{"formula": "Cs2SeI4", "sg": "I4/mmm", "case": "wavelength: 633, thickness: 10", "xc": "DFT (r2SCAN)", "minimum plasma energy over polarizations [eV]": 0.02, "ratio of the two largest principal plasma energies (smaller/larger)": 1, "transparency bandwidth above the lowest plasmon energy [eV]": 3.52, "spectral reflectance at 633 nm [%]": 43, "localized surface plasmon resonance quality factor −ε_1/ε_2 at 633 nm": 0.00, "lightness in CIE L*a*b* colour space": 43}
{"formula": "AlB2", "sg": "I41/amd", "xc": "DFT (r2SCAN)", "average volume per atom [A^3/atom]": 8.3}
{"formula": "Ti2PtH2", "sg": "I4/mmm", "xc": "DFT (r2SCAN)", "remark": "the magnetic order is undecided", "largest atomic magnetic moment [μB]": 0.27, "saturation magnetisation μ_0M_s [T]": 0.21, "unsigned degree of spin polarisation at E_F [%]": 24, "energy of the lowest non-ferromagnetic order relative to the ferromagnetic state [meV per magnetic atom]": 1}
{"formula": "Sr4SiAs4", "sg": "P-43m", "case": "without spin polarization", "xc": "r²SCAN+rVV10", "average volume per atom [A^3/atom]": 28.4}
{"formula": "Li4SrP2", "sg": "R-3m", "xc": "G0W0 from r²SCAN (with r²SCAN's spin-orbit coupling added)", "calculated E_g^dir (G0W0+SOC) [eV]": 2.92, "calculated minimum direct gap minus fundamental gap from G0W0 with spin-orbit coupling [eV]": 0.83}
{"formula": "LiCa2C3H", "sg": "P4/mbm", "xc": "DD-r²SCANH", "calculated bandgap energy [eV]": 2.38}
{"formula": "ScTaTcCo", "sg": "F-43m", "xc": "DFT (r2SCAN)", "average volume per atom [A^3/atom]": 15.4}
{"formula": "SrCo2PtO6", "sg": "C2/m", "case": "temperature: 300", "xc": "DFT (r2SCAN)", "r2SCAN Boltzmann-transport lattice thermal conductivity κ_l along the best-conducting direction at 300 K [W m-1 K-1]": 26.97, "smallest principal value of the lattice thermal conductivity tensor at 300 K calculated with the r²SCAN functional [W m-1 K-1]": 5.43, "κ_L,max/κ_L,min (r2SCAN, 300 K)": 5.0, "κ_L (avg., isotopically pure, 300 K, r2SCAN-BTE) [W m-1 K-1]": 18.21, "mean fractional phonon linewidth ⟨Γ/ω⟩ at T = 300 K from r²SCAN [%]": 0.6, "proportion of κ_L due to wave-like phonon tunnelling at 300 K (Boltzmann equation, r2SCAN) [%]": 1}
{"formula": "TiVB2P", "sg": "P3m1", "xc": "DFT (r2SCAN)", "volumetric mass density [g/cm³]": 4.84, "E_hull (compound itself excluded from the hull) [meV atom⁻¹]": 46, "cohesive energy [eV/atom]": 6.02, "Fermi-level density of states [per eV per atom]": 0.18}
{"formula": "Li2Mg2HfSe5", "sg": "C2/m", "xc": "DFT (r2SCAN)", "enthalpy of formation [eV/atom]": -1.46}
{"formula": "LuScAl2", "sg": "Fm-3m", "xc": "DFT (r2SCAN)", "calculated bandgap energy [eV]": 0.00}
{"formula": "Co2NiBe5", "sg": "I4/mmm", "xc": "DFT (r2SCAN)", "average volume per atom [A^3/atom]": 8.4}
{"formula": "double perovskite Ca3WO6", "xc": "DFT (r2SCAN)", "volumetric mass density [g/cm³]": 5.17, "E_hull (compound itself excluded from the hull) [meV atom⁻¹]": 8, "cohesive energy [eV/atom]": 6.19}
{"formula": "CsLuS2", "sg": "P63/mmc", "xc": "r²SCAN+rVV10", "average volume per atom [A^3/atom]": 27.2}
{"formula": "NaCaP", "sg": "Pnma", "xc": "r²SCAN+rVV10", "calculated minimum vertical gap between the valence and conduction bands [eV]": 2.03}
{"formula": "quartz-type AlAsO4", "observed": "formation enthalpy -1431.1 kJ/mol (298.15 K)", "xc": "r²SCAN+D4", "enthalpy of formation [eV/atom]": -2.21}
{"formula": "VOBr", "sg": "P4/mmm", "case": "double counting: following, kelvin: 600", "xc": "PBEsol+DMFT at 600 K, paramagnetic", "calculated paramagnetic-phase band gap from dynamical mean-field theory [eV]": 0.0, "maximum persistent local moment μ_loc (one Cartesian component, paramagnetic DMFT) [μB]": 1.8, "largest DMFT instantaneous on-site magnetic moment (z component) [μB]": 2.22}
{"formula": "Ni2H", "sg": "R-3m", "xc": "DFT (r2SCAN)", "volumetric mass density [g/cm³]": 8.12, "E_hull (compound itself excluded from the hull) [meV atom⁻¹]": 69, "cohesive energy [eV/atom]": 3.82, "Fermi-level density of states [per eV per atom]": 0.66}
{"formula": "LiGe2BrCl2", "sg": "P-3m1", "xc": "hybrid DFT (HSE06)", "calculated bandgap energy [eV]": 1.10}
{"formula": "SrCuScTe3", "sg": "Cmcm", "xc": "hybrid DFT (HSE06)", "calculated minimum vertical gap between the valence and conduction bands [eV]": 1.21}
{"formula": "MoRuP2", "sg": "P63/mmc", "xc": "DFT (r2SCAN)", "net spin moment [μB per atom]": 0.00}
{"formula": "Mg3In2As4", "sg": "P-43m", "xc": "rev-vdW-DF2", "enthalpy of formation [eV/atom]": -0.23}
{"formula": "LiScIn2", "sg": "P4/mmm", "xc": "DFT (PBEsol)", "enthalpy of formation [eV/atom]": -0.42}
{"formula": "ZrOF2·2H2O", "sg": "Pnnm", "xc": "derived from perturbation theory for the dielectric response (r²SCAN)", "maximum principal refractive index n_max": 1.86, "largest principal Born effective charge of Zr [e]": 7.99}
{"formula": "TlSeH", "sg": "Cmc21", "xc": "DFT (r2SCAN)", "enthalpy of formation [eV/atom]": -0.23}
{"formula": "Mg9AgSi5", "sg": "I-4", "xc": "DFT (r2SCAN)", "volumetric mass density [g/cm³]": 2.47, "E_hull (compound itself excluded from the hull) [meV atom⁻¹]": 50, "cohesive energy [eV/atom]": 2.91, "Fermi-level density of states [per eV per atom]": 0.25}
{"formula": "orthorhombic Ca2Si", "sg": "Pnma", "xc": "DFT (r2SCAN)", "static dielectric constant ε_0": 24.9}
{"formula": "CuAu-ordered In0.5Ga0.5P", "sg": "P-4m2", "observed": "In0.5Ga0.5P (alloy, F-43m): band gap 1.9 eV (295 K)", "xc": "hybrid DFT (HSE06)", "calculated bandgap energy [eV]": 1.82}
{"formula": "Ag3Ir(CN)6", "sg": "P-31m", "xc": "DFT (r2SCAN)", "static dielectric constant ε_0": 4.1}
{"formula": "Zr2Se", "sg": "Pnnm", "observed": "volume 19.98 Å³/atom (diffraction)", "xc": "DFT (r2SCAN)", "average volume per atom [A^3/atom]": 20.3}
{"formula": "Tl2U2O7", "sg": "C2/m", "xc": "DFT (r2SCAN)", "enthalpy of formation [eV/atom]": -2.64}
{"formula": "CaCl", "sg": "P4/nmm", "xc": "DFT (r2SCAN)", "volumetric mass density [g/cm³]": 1.86, "E_hull (compound itself excluded from the hull) [meV atom⁻¹]": 197, "cohesive energy [eV/atom]": 3.54, "Fermi-level density of states [per eV per atom]": 0.38}